DFT (PBEsol) predicts that InLiO (P4/mmm) has a density of 5.771 g/cm³, a mean distance to the nearest neighbour of 2.149 Å, a lattice constant a of 2.982 Å, a lattice constant c of 4.459 Å and a mean distance from the Li site to its 2 nearest neighbours of 2.108 Å.
When unstrained V5B2Si (I4/mcm) is measured, the volume is 11.38 Å³/atom (diffraction). r2SCAN meta-GGA predicts that T2-V₅B₂Si (uniaxially strained by -2% along [001]) has a volume of 11.0 Å³/atom.
In experiments on MgZnO2 (alloy, P63mc), the band gap is 4.5 eV (film). r2SCAN meta-GGA gives MgZnO₂ (R-3m) (uniaxially strained by +1% along [0001]) a calculated smallest direct gap of 2.922 eV.
GFN1-xTB (tight binding) gives In₃P₂As (Cm) a lowest optical phonon at the zone centre (negative if imaginary) of 29.38 cm⁻¹.